We ran DFT (r2SCAN) on triclinic AlZrF6 (space group P-1) and found that its volume is 14 Å³/atom.
In experiments on YF3 (Pnma), the volume is 11.95 Å³/atom (diffraction). When tetragonal YF3 (space group I-4) is calculated with DFT (r2SCAN), the volume is 12 Å³/atom.
When orthorhombic CsCrOF2 (space group Cmcm) is calculated with r2SCAN+rVV10, the volume is 17 Å³/atom.
We ran r2SCAN+rVV10 on monoclinic TlBi2BS5 (space group P2_1/m) and found that its volume is 24 Å³/atom.
When monoclinic RbAuAs2 (space group C2/m) is calculated with r2SCAN+rVV10, the volume is 28 Å³/atom.
When Rb2Al2Se3S (space group C2/c) is calculated with HSEsol, the volume is 28 Å³/atom.
We ran DFT (PBE) on tetragonal BaRhAsF (space group P4/nmm) and found that its volume is 21 Å³/atom.
When monoclinic KLi2CuO2 (space group C2/m) is calculated with DFT (r2SCAN), the volume is 15 Å³/atom.